crystal  space group  case  theory  remark  result  observed
SnSi₂  P6/mmm, No. 191  -  PET-OMat-S (machine-learned potential)  -  ΔHf 0.41 eV atom⁻¹  -
LaOs₄P₁₂  Im-3, No. 204  on the lattice of LaOs4As12  AM05  -  average DOS within approximately ±0.4 eV of the Fermi level 0.319 states/eV per atom  -
Ir₂PtNiSi₄  Pm, No. 6  +2.4% biaxial strain in the (100) plane  PW91  -  average DOS within approximately ±0.2 eV of the Fermi level 0.172 states/eV per atom  -
Ga₃As₂N  -  free-standing 2D crystal  HSE03  -  electron affinity (EA) 3.94 eV  -
layered hexagonal aluminum nitride  -  -  GW (G0W0@PBE)  -  theoretical minimum vertical band gap 4.953 eV  AlN (F-43m): smallest direct gap 5.93 eV (film, spectroscopic ellipsometry)
Ni2In-type magnesium stannide  -  -  PBEsol  -  Drude ħω_p (rms average over x, y and z) 5.971 eV; c-axis Drude plasma frequency 6.244 eV; mean ρ0 × λ over crystal directions 13.35 10⁻¹⁶ Ω m²; basal-plane ρλ 14.08 10⁻¹⁶ Ω m²; ρ0λ along c 12.10 10⁻¹⁶ Ω m²  -
GaAl3N4  P3m1  -1.5% biaxial strain in the (0001) plane  PBEsol  -  a 3.083 Å; unit-cell parameter c 10.16 Å; mass density 4.103 g/cm^3; mean nearest-neighbour distance 1.887 Å; shortest N–X distance (X in the first shell) 1.880 Å; d_max from N to its first coordination shell 1.957 Å  -
MnCo₇  P4/mmm, No. 123  -  MEAM (force field)  -  stiffness matrix element C44 98.56 GPa  -
BiInSe₂Te  -  free-standing 2D crystal, -1% biaxial strain in its plane  PBEsol  doubtful  IP 5.61 eV  -
SnSi5C6  P3m1  -2.4% biaxial strain in the (10-10) plane  GFN1-xTB (tight binding)  -  theoretical band gap 1.79 eV  -
PbGeSi4N8  Pm  -  PET-OMat-S (machine-learned potential)  -  K0 154 GPa  -
HgMnSe₂  R3m, No. 160  -  PET-OMat-S (machine-learned potential)  -  ΔHf -0.29 eV atom⁻¹  -
ordered Hf₀.₂₅Zr₀.₇₅S₂  I-42m, No. 121  -  MACE-MPA-0 (machine-learned potential)  -  ΔHf -1.31 eV atom⁻¹  -
Mn₆AuGaC₂  P4/mmm, No. 123  -  PBE  -  magnetic moment 1.44 μB/atom  -
HfNbN2  P-6m2  -  PBEsol  -  cell volume per atom 10.9 A^3/atom  -
ordered Al₀.₅Ga₀.₅N  P3m1, No. 156  -  PBEsol  without LO-TO splitting  maximum zone-center phonon frequency (no LO-TO splitting) 699 cm⁻¹  -
CdZnS2  P3m1  +1% uniaxial strain along [0001]  HSE06@PBE  -  theoretical minimum vertical band gap 2.375 eV  -
ZrAlN  P31m, No. 157  -  PBE  -  average DOS within approximately ±0.2 eV of the Fermi level 0.422 states/eV per atom  -
α-hafnium  -  -  TPSS  -  cell volume per atom 22.0 A^3/atom  volume 22.38 Å³/atom (diffraction)
ordered Cd₀.₂Mg₀.₈O  I-4m2, No. 119  +0.8% biaxial strain in the (001) plane  r²SCAN  doubtful  directionally averaged hole effective mass (harmonic mean) 1.652 m_e  -
YScIn₂N₄  P2/m, No. 10  -0.5% uniaxial strain along [100]  MACE-MPA-0 (machine-learned potential)  -  strain energy per atom 0.179 meV atom⁻¹; longitudinal stress in uniaxial tension (+) or compression (−) -0.893 GPa  -
ordered MgS₀.₆Se₀.₄  R3m, No. 160  -  PET-OMat-S (machine-learned potential)  -  cell volume per atom 24.6 A^3/atom  -
AuSn₃  P4/mmm, No. 123  -  PBEsol  doubtful  average DOS within approximately ±0.2 eV of the Fermi level 0.573 states/eV per atom; mean Fermi speed 8.034 10⁵ m/s  -
Cd₂Si₂Sb₃I₃  Cm, No. 8  on the lattice of Cd2Si2As3I3  LDA  -  average DOS within approximately ±0.2 eV of the Fermi level 0.350 states/eV per atom  -
In₂Ga₃Al₃N₈  Pm, No. 6  -1% biaxial strain in the (001) plane  PET-OMAD-S (machine-learned potential)  -  cell volume per atom 11.8 A^3/atom  -
ordered AlP₀.₈₇₅As₀.₁₂₅  R3, No. 146  on the lattice of Ga8P7As  PBE  -  theoretical band gap 0.86 eV  -
β-Sn3N4  P63/m  -2% biaxial strain in the (11-20) plane  PBE  -  unit-cell parameter c 3.402 Å; mass density 5.812 g/cm^3; mean nearest-neighbour distance 2.041 Å; shortest Sn–X distance (X in the first shell) 2.036 Å; d_max from Sn to its first coordination shell 2.077 Å; strain perpendicular to the (11-20) plane 2.089 %  unstrained Sn3N4 (γ, spinel, Fd-3m): density 7.42 g/cm³
ordered In₁.₅Ga₀.₅O₃  R3, No. 146  +0.75% biaxial strain in the (0001) plane  HSE06@PBE  -  theoretical minimum vertical band gap 2.979 eV  -
ordered Nb₀.₅Ta₀.₅Al₃  C2/m, No. 12  -  PBE  -  cell volume per atom 16.0 A^3/atom  -
Mn₆InSn  P-6m2, No. 187  -  PET-OMat-S (machine-learned potential)  not the ground state  ΔHf 0.15 eV atom⁻¹  -
LiAgTa₂O₆  R3, No. 146  -  HSE06@PBE  -  theoretical band gap 4.17 eV  -
CdI2-type tin diselenide  -  +1% biaxial strain in the (0001) plane  PBE+D3(BJ)  -  a 3.873 Å; unit-cell parameter c 5.928 Å; mass density 5.966 g/cm^3; mean nearest-neighbour distance 2.737 Å; shortest Se–X distance (X in the first shell) 2.737 Å; d_max from Se to its first coordination shell 2.737 Å  unstrained SnSe2 (P-3m1): a = 3.81, c = 6.14 Å (single crystal); unstrained SnSe2 (trigonal, P-3m1): density 6.01 g/cm³